Crystal	Symmetry	System	Functional	Remark	Result	measured
sulfurous oxychloride	P21/m, no. 11	-	HSE06+D3(BJ)	-	calculated band-gap energy 4.61 eV	-
Au5 Ni1 P1	P4/mmm, no. 123	-	PET-OMat-S (machine-learned potential)	-	minimum optical phonon frequency ω_min at the Γ point (imaginary modes negative) 44.26 cm⁻¹	-
Sn4ZnSeTe4	R3m	on the lattice of Pb4ZnSeTe4	DFT-LDA	doubtful: a control may not isolate what it is meant to, or may not be quite as described	calculated band-gap energy 0.24 eV	-
Mg4Ga2N	I41/amd	-	mBEEF	-	mean density of states in a window of roughly ±0.4 eV centred on EF 0.154 states/eV per atom	-
La2FeCoO6	R-3	-0.75% uniaxial strain along [0001]	BLYP	-	max. atomic spin moment ms 3.543 μB	-
Cu2 Sb1 Sn1	P-6m2, no. 187	-	OFR2	-	calculated band-gap energy 0.00 eV	-
Ge1 Hf1 N2 O1	Cc, no. 9	-0.5% equibiaxial strain in (001)	HSE06 hybrid DFT	-	calculated smallest valence-to-conduction band gap at the same k-point 4.850 eV; ΔE vs. the undeformed cell 0.540 meV atom⁻¹; average in-plane stress (tensile positive) -0.940 GPa	-
Cr1 K2 Se2	Ibam, no. 72	-	PET-OMat-S (machine-learned potential)	not the ground state	formation energy from the elements -0.81 eV atom⁻¹	-
O6 Pb2 Sc1 Ta1	P4/mmm, no. 123	-	MACE-MPA-0 (machine-learned potential)	-	atomic volume 13.8 A^3/atom	-
neodymium gallium oxide	Pnma, no. 62	+3% equibiaxial strain in (001)	GGA-PBEsol	-	a-axis lattice constant 5.674 Å; lattice parameter b 7.896 Å; c-axis length 5.255 Å; ρ 7.391 g/cm3; average nearest-neighbour interatomic distance 2.054 Å; shortest Nd–neighbor distance in the first coordination shell 2.331 Å	NdGaO3 (Pnma): a = 5.498 Å (295 K, X-ray Bond method, on the paper's own axes); unstrained NdGaO3 (orthorhombic, Pnma): density = 7.57 g/cm³ (single crystal)
N2 O1 Zr2	I4/mmm, no. 139	+1% equibiaxial strain in (100)	GGA-PBEsol	-	c-axis length 11.13 Å; ρ 4.257 g/cm3; average nearest-neighbour interatomic distance 2.039 Å; shortest N–neighbor distance in the first coordination shell 2.145 Å; distance from N to its farthest first-shell neighbor 2.160 Å; strain perpendicular to the (100) plane -1.381 %	-
Hf3 Ni4 V1	P4/mmm, no. 123	-	DFT-LDA	doubtful	atomic volume 14.1 A^3/atom	-
Y2Fe17	R-3m	-	HSE06 hybrid DFT	-	calculated band-gap energy 0.00 eV	-
HfTiZr2Ta4Ge4	P4mm	-	GGA-PBEsol	-	atomic volume 17.8 A^3/atom	-
Be3 Se5 Te1 Zn3	P3m1, no. 156	-	HSE06 hybrid DFT	-	formation energy from the elements -0.77 eV atom⁻¹	-
Al5 Mn4 Ni1	P4/mmm, no. 123	-	GGA-PBEsol	-	atomic volume 12.5 A^3/atom	-
LaAu	Pm-3m	-	HSE06 hybrid DFT	doubtful: it includes the strain energy of another functional's geometry	total energy with respect to the Pnma structure 59.90 meV atom⁻¹	-
Ca1 Cd1 Nb4 O12	C2/m, no. 12	under uniaxial strain of -1% in the [010] direction	r2SCAN meta-GGA	-	electron effective mass m* 1.54 m₀	-
Co1 Fe3	Cmmm, no. 65	-	RPA@PBEsol	doubtful: it includes the strain energy of another functional's geometry	formation energy from the elements -0.03 eV atom⁻¹	-
NbSeS	Pm	-	vdW-DF	-	mean density of states in a window of roughly ±0.4 eV centred on EF 0.604 states/eV per atom	-
Sc3 Sn1	Pm-3m, no. 221	-	r2SCAN meta-GGA	-	atomic volume 23.0 A^3/atom	-
La2 Ni1 O6 Ti1	R-3, no. 148	-	HSE06 hybrid DFT	-	calculated band-gap energy 4.16 eV	-
Ca3 O9 Ti2 Zr1	P-3m1, no. 164	-	r2SCAN meta-GGA	doubtful: it includes the strain energy of another functional's geometry	formation energy from the elements -3.43 eV atom⁻¹	-
Hg1 Pb1 Se2	Amm2, no. 38	at a pressure of 2 GPa	r2SCAN+rVV10	-	a-axis lattice constant 4.334 Å; lattice parameter b 3.964 Å; c-axis length 11.69 Å; ρ 9.353 g/cm3; average nearest-neighbour interatomic distance 2.822 Å; shortest Se–neighbor distance in the first coordination shell 2.702 Å	-
N3 O1 S1 Ti4	Cm, no. 8	under biaxial strain of +1.6% in the (001) plane, other dimensions fixed	PET-OMat-S (machine-learned potential)	-	ΔE vs. the undeformed cell 6.948 meV atom⁻¹; average in-plane stress (tensile positive) 5.508 GPa	-
C5H5ClIN	P21/m	-1.5% uniaxial strain along [001]	rVV10	doubtful	electron effective mass m* 2.19 m₀	-
Cd1 Cu2 S2 Se2 Si1	C2, no. 5	-	HSE06 hybrid DFT	-	electron effective mass m* 0.18 m₀	-
Co1 Ni4 Pd3	Cmmm, no. 65	-	PET-OMat-S (machine-learned potential)	-	formation energy from the elements 0.03 eV atom⁻¹	-
Co3 Lu2 Ni1 Si4	C222, no. 21	-	BEEF-vdW	doubtful: it includes the strain energy of another functional's geometry	formation energy from the elements -0.74 eV atom⁻¹	-
Cd5 S1 Se1 Te3	Cm, no. 8	+4.5% equibiaxial strain in (001)	r2SCAN meta-GGA	-	average in-plane stress (tensile positive) 1.813 GPa	-
Al2 C2 Cr1 Zr3	P3m1, no. 156	at the lattice parameters of Ta3CrAl2C2	r2SCAN meta-GGA	-	mean density of states in a window of roughly ±0.2 eV centred on EF 0.440 states/eV per atom	-
Zr2PtPdGa2	P-6m2	-	r2SCAN meta-GGA	-	atomic volume 17.1 A^3/atom	-